Computed values

Q: What does GGA-PBE give for In2GaAlN4 (space group Pm, No. 6) (under biaxial strain of +1% in the (010) plane)?
A: The mean atomic volume is 14 Å³/atom.

Q: What does MACE-MPA-0 (machine-learned potential) give for TiNbVN3 (space group Imm2, No. 44) (under biaxial strain of +3% in the (100) plane)?
A: The mean atomic volume is 10 Å³/atom.

Q: What does LDA give for SnSiGe2 (space group P3m1, No. 156) (under biaxial strain of -2% in the (0001) plane)?
A: The mean atomic volume is 23 Å³/atom.

Q: What does LAK give for YGaAl2N4 (space group C2/m) (+1% uniaxial strain along [100]) (remark: doubtful: the cells may differ in a second way, such as a distortion that only some of them made, so their differences needn't come from the stated change)?
A: The mean atomic volume is 10 Å³/atom.

Task: estimate the GGA-PBEsol result for CrNbN2 (space group P4/mmm, No. 123) (AFM, alternating (001) planes).
Answer: mean atomic volume 10 Å³/atom

Measurements on As (R-3m) at ambient pressure find a volume of 21.53 Å³/atom (diffraction).
Q: What does PBE+D3(BJ) give for gray arsenic (space group R-3m, No. 166) (optimized at 2 GPa from an initial C2/m cell)?
A: The mean atomic volume is 20 Å³/atom.

Task: estimate the r²SCAN result for TaSiC2 (space group P3m1).
Answer: mean atomic volume 12 Å³/atom

Q: What does PET-OMat-S (machine-learned potential) give for GaAl5P3Sb3 (space group Cm, No. 8)?
A: The mean atomic volume is 25 Å³/atom.

Task: estimate the GGA-PBE result for TaVN2 (space group P-6) (at 4.5 GPa).
Answer: mean atomic volume 10 Å³/atom

Task: estimate the GGA-PBEsol result for WSe3 (space group P6/mmm).
Answer: mean atomic volume 32 Å³/atom

Task: estimate the EAM (force field) result for CuZr (space group Pm-3m, No. 221) (under biaxial strain of +1% in the (111) plane).
Answer: mean atomic volume 17 Å³/atom

Task: estimate the GGA-PBEsol result for InGaAlN3 (space group Cm, No. 8) (Cm ordering, 57% unlike pairs).
Answer: mean atomic volume 12 Å³/atom

Task: estimate the LDA result for TaCo (space group Pm-3m, No. 221) (remark: not the ground state; doubtful).
Answer: mean atomic volume 13 Å³/atom

Task: estimate the LDA result for GeBi2Sb2Te7 (space group P-3m1).
Answer: mean atomic volume 31 Å³/atom

In the lab, unstrained Ba3Al2Sn2 (Immm) shows a volume of 35.41 Å³/atom (diffraction).
Q: What does PET-OMat-S (machine-learned potential) give for Ba3Al2Sn2 (space group Immm, No. 71) (under biaxial strain of +1.6% in the (001) plane)?
A: The mean atomic volume is 37 Å³/atom.

Q: What does GFN1-xTB (tight binding) give for Al4PAs3 (space group Pmm2) (+2.25% biaxial strain in the (001) plane)?
A: The mean atomic volume is 22 Å³/atom.

Q: What does LDA give for CsHgSbSe3 (space group Cmc2_1, No. 36)?
A: The mean atomic volume is 30 Å³/atom.

Q: What does PBE+D3(BJ) give for InSbTe3 (space group R3m, No. 160) (under uniaxial strain of +1% in the [11-20] direction)?
A: The mean atomic volume is 31 Å³/atom.

Experimentally, unstrained SiH (P-3m1) has a volume of 17.15 Å³/atom (diffraction).
Q: What does PET-MAD-S 1.6+D3(BJ) (machine-learned potential) give for SiH (space group P-3m1, No. 164) (under biaxial strain of -2% in the (0001) plane)?
A: The mean atomic volume is 16 Å³/atom.

Q: What does GGA-PBE give for Ta2NbWS8 (space group P-1, No. 2) (remark: doubtful: it relaxed to a cell whose proportions differ from the given one's by over 8%)?
A: The mean atomic volume is 19 Å³/atom.

Q: What does PBE+D3(BJ) give for In3GaTeSe3 (space group P3m1, No. 156)?
A: The mean atomic volume is 29 Å³/atom.

Task: estimate the r²SCAN result for Al7As3Sb4 (space group Cm, No. 8).
Answer: mean atomic volume 26 Å³/atom

Task: estimate the PET-OMat-S (machine-learned potential) result for SrYbMg4Sb4 (space group P2/m, No. 10).
Answer: mean atomic volume 29 Å³/atom

Q: What does MACE-MPA-0 (machine-learned potential) give for In5Au2Sb7 (space group R3m, No. 160)?
A: The mean atomic volume is 34 Å³/atom.

Task: estimate the LDA result for ZnCdO2 (space group P4/mmm, No. 123).
Answer: mean atomic volume 11 Å³/atom

When TlCl (Pm-3m) is measured, the volume is 29.68 Å³/atom (diffraction).
Q: What does PET-MAD-S 1.6 (machine-learned potential) give for TlCl (thallium(I) chloride) (space group Fm-3m, No. 225)?
A: The mean atomic volume is 33 Å³/atom.

Task: estimate the PBE+D3(BJ) result for HfSnCl8 (space group P2) (-1.5% uniaxial strain along [100]).
Answer: mean atomic volume 27 Å³/atom

Q: What does rSCAN give for LiLaAg2 (space group P4/mmm, No. 123) (under uniaxial strain of +0.8% in the [110] direction)?
A: The mean atomic volume is 23 Å³/atom.

As measured, WO2 (P21/c) has a volume of 11.09 Å³/atom (diffraction).
Q: What does LDA give for WO2 (tungsten dioxide) (space group Pa-3, No. 205)?
A: The mean atomic volume is 10 Å³/atom.

Task: estimate the PET-MAD-S 1.6 (machine-learned potential) result for Pb6SeTe5 (space group P2/m, No. 10).
Answer: mean atomic volume 34 Å³/atom

In experiments on unstrained Cu2FeSnS4 (P-42m), the volume is 19.84 Å³/atom (diffraction).
Q: What does SevenNet-l3i5 (machine-learned potential) give for Cu2FeSnS4 (space group Fmm2) (+3% biaxial strain in the (001) plane)?
A: The mean atomic volume is 20 Å³/atom.

Q: What does LDA give for InGaSe2 (space group P-3m1) (+1.2% biaxial strain in the (0001) plane)?
A: The mean atomic volume is 26 Å³/atom.